First-principles data

DFT (LDA) run on InSb2S4Cl (No. 12) finished: unit-cell edge length a = 19.499 Å, b lattice parameter = 3.816 Å, length of lattice vector c = 11.172 Å, angle β between lattice vectors a and c = 118.49 °; vs experimental value: a = 19.877, b = 3.852, c = 11.484 Å (293 K, X-ray diffraction, on the paper's own axes)
HSE06+D3 run on PbFCl-type bismuth oxybromide finished: unit-cell edge length a = 3.887 Å, length of lattice vector c = 7.928 Å; vs experimental value: a = 3.926, c = 8.103 Å (PbFCl type, 298 K)
hybrid DFT (HSE06) run on ordered In0.5Al0.5P (No. 122) finished: unit-cell edge length a = 5.685 Å, length of lattice vector c = 11.323 Å
r2SCAN0 run on LaRu4Sb12 (Im-3) finished: unit-cell edge length a = 9.245 Å; vs experimental value: a = 9.277 Å (single crystal)